Calculated properties

1. TaMoN2 [P-6m2, no. 187], at 6 GPa: LDA mean density of states in a window of roughly ±0.2 eV centred on EF 0.446 states/eV per atom, ⟨vF⟩ 4.901 10⁵ m/s
2. PbSiO3 [Pm-3m, no. 221], +6.75% shear strain between [001] and [110]: GGA-PBE calculated minimum direct band gap 3.207 eV
3. ordered In0.5Al0.5P0.5As0.5 [Pmm2, no. 25], +2% uniaxial strain along [100]: GGA-PBEsol average volume per atom 24.2 Å3/atom
4. ordered VW0.5Mo0.5S4 [P-6m2, no. 187], +1.5% biaxial strain in the (0001) plane: RPBE mean density of states in a window of roughly ±0.4 eV centred on EF 0.256 states/eV per atom, spin polarization P close to the Fermi level -26.29 %, highest spin moment of any atom 0.752 μB
5. ordered TiGa0.75Al0.25 [Pmmm, no. 47]: MACE-MPA-0 (machine-learned potential) incompressibility 123 GPa
6. Nb5SiC6 [P31m]: MACE-MPA-0 (machine-learned potential) elastic stiffness constant C44 76.41 GPa, isotropic Poisson ratio (VRH) 0.369, longitudinal acoustic velocity (polycrystalline average) 7.183 km/s, polycrystalline transverse sound velocity 3.275 km/s, Debye temperature ΘD from the average sound velocity 470.0 K
7. ordered ZrNiGe0.5Si1.5 [Pm, no. 6]: RPBE (remark: doubtful: it includes the strain energy of another functional's geometry) formation energy per atom -0.35 eV/atom
8. Si3CGe2 [P3m1, no. 156], +3% biaxial strain in the (0001) plane, other dimensions held: GFN1-xTB (tight binding) calculated band gap 0.00 eV
9. Sr2GeCrO6 [P-3m1, no. 164]: HSE03 calculated band gap 0.00 eV
10. SrMg3 [P63/mmc], +0.75% biaxial strain in the (0001) plane: GGA-PBE average volume per atom 30.4 Å3/atom
11. Pb3Hg3S2Se4 [P4mm, no. 99], on the lattice of Pb3Cd3S2Se4: GGA-PBE (remark: doubtful) mean density of states in a window of roughly ±0.4 eV centred on EF 0.220 states/eV per atom
12. HfW3C2 [P63/mmc, no. 194]: GGA-PBEsol average volume per atom 13.2 Å3/atom
13. BeMg [P-6m2], at 8 GPa: GGA-PBE mean density of states in a window of roughly ±0.2 eV centred on EF 0.217 states/eV per atom
14. ordered PbZr0.5Ti0.5O3 [R3m, no. 160]: GGA-PBE (remark: doubtful) density ρ 7.777 g/cm^3, unit cell dimension a 5.777 angstrom
15. ordered In0.5Al0.5N [P3m1, no. 156]: GGA-PBE calculated minimum direct band gap 1.000 eV [expt.: In0.5Al0.5N (alloy, wurtzite, P63mc): optical gap = 2.56 eV (film, sputtered on sapphire, degenerate n-type 10^20-10^21 cm-3, Burstein-Moss shifted)]
16. La2ScAlO6 [P4/mmm, no. 123], at 7.5 GPa: AM05 calculated band gap 2.87 eV
17. Li2AgF3 [C2/m, no. 12]: GGA-PBEsol (remark: doubtful: it includes the strain energy of another functional's geometry) formation energy per atom -2.15 eV/atom
18. ZrAs [F-43m, no. 216]: revPBE calculated band gap 0.00 eV [expt.: ZrAs (P63/mmc): band gap = 0 eV (metallic, no gap)]
19. Ga2AlAs3 [C2221]: PBE0@PBE calculated band gap 1.99 eV
20. ordered Ge0.125Si0.875C [P3m1, no. 156]: PET-OMat-S (machine-learned potential) minimum optical phonon frequency ω_min at the Γ point (imaginary modes negative) 94.94 cm^-1
21. Zn3H4O5 [P-3m1, no. 164]: rev-vdW-DF2 shear modulus (VRH average) 30.39 GPa, isotropic Young's modulus in the Voigt–Reuss–Hill (VRH) scheme 78.86 GPa, elastic stiffness constant C11 156.0 GPa, elastic stiffness constant C12 82.01 GPa, elastic stiffness constant C13 21.89 GPa
22. ordered Ba0.5Sr0.5O [R-3m, no. 166], +0.75% shear strain between [0001] and [11-20]: rigid-ion Morse (force field) strain energy Es 0.168 meV atom⁻¹, shear stress 0.383 GPa
23. ordered Ti0.5Hf0.5Se2 [P-6m2, no. 187], on the lattice of TiReSe4: PBE+D3(BJ) mean nearest-neighbour (NN) spacing 2.577 angstrom, Hf-site bond length averaged over the 6 nearest neighbours 2.618 angstrom
24. Cr4S3Se3 [R3]: GGA-PBEsol (remark: doubtful: the gap is so narrow that the bands may be inverted) mh* (harmonic average over directions) 0.382 m_0
25. ordered Sn0.5Ge0.5S0.5Se0.5 [Pmc21, no. 26]: PW91 electron effective mass m* 0.31 m_0
26. NbWO4 [Cmmm], +1.6% uniaxial strain along [010]: GGA-PBE mean density of states in a window of roughly ±0.2 eV centred on EF 0.475 states/eV per atom
27. MgGdEuP2 [Cmc21]: PBE+U net spin moment 2.98 Bohr magnetons per atom
28. Al2GaP2As [P3m1, no. 156]: GGA-PBEsol average volume per atom 21.2 Å3/atom
29. Ti2SiGe [P21/m], +1% biaxial strain in the (001) plane: GGA-PBEsol average volume per atom 15.2 Å3/atom
30. HfGeO4 [Pmmm, no. 47]: MACE-MPA-0 (machine-learned potential) shear modulus (VRH average) 97.22 GPa, isotropic Young's modulus in the Voigt–Reuss–Hill (VRH) scheme 249.1 GPa, isotropic Poisson ratio (VRH) 0.281, longitudinal acoustic velocity (polycrystalline average) 6.448 km/s, polycrystalline transverse sound velocity 3.558 km/s, Debye temperature ΘD from the average sound velocity 525.2 K
31. ordered Sn0.25Si0.75 [Pmma, no. 51], +4.5% uniaxial strain along [010]: GGA-PBE uniaxial stress (tension positive) 3.726 GPa
32. ordered Hf0.5Zr0.5Se3, sheet: GGA-PBEsol (remark: doubtful) ionisation energy 5.16 eV